DFT (PBEsol) run on ordered InAs0.4P0.6 (R3m) (remark: doubtful: the gap is so narrow that the bands may be crossed or inverted) finished: theoretical bandgap energy = 0.04 eV [measured: InAs0.4P0.6 (alloy, F-43m): band gap = 0.93 eV (film, 4 K, photoluminescence)]
r2SCAN meta-GGA run on ordered Si0.5Ge0.125Sn0.375 (P2), uniaxial [001] strain of -1.2% finished: strain energy E_s = 0.951 meV/atom, σ (uniaxial, tension positive) = -0.989 GPa
DFT (PBEsol) run on Zr2P2O (C2/m), (100) plane strained biaxially by -2% finished: volume = 17.6 Å^3/atom
r2SCAN meta-GGA run on ordered In0.5Al0.5P0.25As0.75 (P-4m2) finished: formation energy from the elements = -0.50 eV per atom
rMS-RPBEl run on CaPbO2S (P4mm) finished: formation energy from the elements = -1.35 eV per atom
HSE12s run on AgCuAl2 (P63mc) finished: near-Fermi-level density of states (DOS, window half-width ≈ 0.2 eV) = 0.238 states/eV per atom
PET-MAD-S 1.6 (machine-learned potential) run on ordered Sc0.5In0.25Al0.25N (C2/m), -2.4% [100] uniaxial strain, lateral dimensions fixed finished: strain energy E_s = 8.687 meV/atom, σ (uniaxial, tension positive) = -10.77 GPa
HISS+SOC run on Ta2TiN3 (P-62c) finished: theoretical bandgap energy = 0.00 eV
PET-MAD-S 1.6 (machine-learned potential) run on LuTaN2 (P63/mmc) finished: min. optical phonon freq. at Γ (imag. as negative) = 92.06 1/cm
DFT-LDA run on cubic perovskite BaSnO3 finished: volume = 13.7 Å^3/atom [measured: volume = 13.87 Å³/atom (diffraction)]
HSE06 hybrid DFT run on Ga2BAlN3As (Pm) finished: incompressibility = 175 GPa
r2SCAN+D3(BJ) run on ZrSn2S6 (R-3), with the lattice vectors of ZrSn2Se6 (remark: without LO-TO splitting) finished: maximum zone-center phonon frequency (no LO-TO splitting) = 300 1/cm
DFT (PBEsol) run on LiCu2SbS4 (I-42m) (remark: without LO-TO splitting) finished: maximum zone-center phonon frequency (no LO-TO splitting) = 395 1/cm
PET-OMAD-S (machine-learned potential) run on ScNi5 (F-43m), (111) plane strained biaxially by -0.8% (remark: without LO-TO splitting) finished: maximum zone-center phonon frequency (no LO-TO splitting) = 423 1/cm
PET-MAD-S 1.6 (machine-learned potential) run on Ga2AlP2Sb (P3m1), under 6 GPa finished: volume = 21.3 Å^3/atom
DFT (PBEsol) run on ordered In0.2Ga0.8P (R3m), uniaxial [0001] strain of +2% (remark: without LO-TO splitting) finished: maximum zone-center phonon frequency (no LO-TO splitting) = 372 1/cm
r2SCAN meta-GGA run on Rb3CdH5 (I4/mcm), (001) plane strained biaxially by +2.4% finished: strain energy E_s = 1.763 meV/atom, mean biaxial stress (tension positive) = 0.531 GPa
r2SCAN meta-GGA run on Ta2O5 (Pmmn) finished: min. optical phonon freq. at Γ (imag. as negative) = 26.93 1/cm, Tr(κ_L)/3 at 300 K = 12.66 W/(m·K), κ_l,avg (300 K, no isotope scattering) = 12.66 W/(m·K) [measured: Ta2O5 (phase not stated): thermal conductivity = 0.2 W/(m K) (thin film coating, photothermal displacement)]
DFT (PBEsol) run on IrPTe (P213) finished: CBM effective mass = 0.57 m_e
DFT (PBEsol) run on Sr2PtI (P21/m) finished: volume = 31.5 Å^3/atom
r2SCAN+SOC run on HfZrPdZn (P4mm) finished: volume = 18.2 Å^3/atom
MACE-MPA-0 (machine-learned potential) run on NaGaO2 (R-3m) finished: volume = 12.7 Å^3/atom [measured: NaGaO2 (Pna21): volume = 13.12 Å³/atom (diffraction)]
PBEsol+DMFT run on B20 NiSi (P213), uniaxial [001] strain of -2.4% finished: largest screened d-shell local moment in the paramagnetic phase = 0.024 μB, largest equal-time local magnetic moment of any d shell = 0.963 μB, mass enhancement m*/m = 1.113
DFT (PBEsol) run on ordered ZnS0.25Se0.25Te0.5 (I-42m) finished: formation energy from the elements = -0.53 eV per atom
MACE-MPA-0 (machine-learned potential) run on Cs2Li2ThO4 (C2/m) (remark: without LO-TO splitting) finished: maximum zone-center phonon frequency (no LO-TO splitting) = 542 1/cm
DD-PBE0 run on SrYInSnO6 (R3) finished: theoretical smallest direct gap = 4.879 eV
PBEsol on HSE06 bands with spin–orbit coupling run on GaAl2N3 (Immm), (010) plane strained biaxially by -0.75% finished: orientation-averaged electron mobility at 300 K = 516.3 cm² V⁻¹ s⁻¹, μ_n (∥ strain plane, avg., 300 K) = 453.6 cm² V⁻¹ s⁻¹, out-of-plane electron mobility at 300 K under in-plane strain = 641.8 cm² V⁻¹ s⁻¹, one-third of the trace of the hole mobility tensor at 300 K = 138.3 cm² V⁻¹ s⁻¹, mean μ_p within the strained plane at T = 300 K = 173.8 cm² V⁻¹ s⁻¹, hole drift mobility perpendicular to the plane of strain (T = 300 K) = 67.14 cm² V⁻¹ s⁻¹
DFT (PBEsol) run on ScYN2 (Pmmn) finished: incompressibility = 188 GPa
DFT-LDA run on CdO (R3m) finished: min. optical phonon freq. at Γ (imag. as negative) = 40.72 1/cm
HSE06 hybrid DFT run on Ta2CO (P3m1) finished: second-order elastic constant C33 = 475.4 GPa, second-order elastic constant C44 = 76.30 GPa, polycrystalline Poisson's ratio ν (Hill average) = 0.351, longitudinal wave velocity of the polycrystalline aggregate = 5.205 km/s, polycrystalline shear wave velocity = 2.496 km/s, Debye temperature from elastic constants = 350.9 K
HSE06 hybrid DFT run on ordered PbZr0.5Ti0.5O3 (Cm), (010) plane strained biaxially by -4.5% finished: min. optical phonon freq. at Γ (imag. as negative) = 19.05 1/cm
DFT-LDA run on NiSnO3 (R3c) (remark: not the ground state; doubtful: the gap is so narrow that the bands may be crossed or inverted) finished: theoretical bandgap energy = 0.07 eV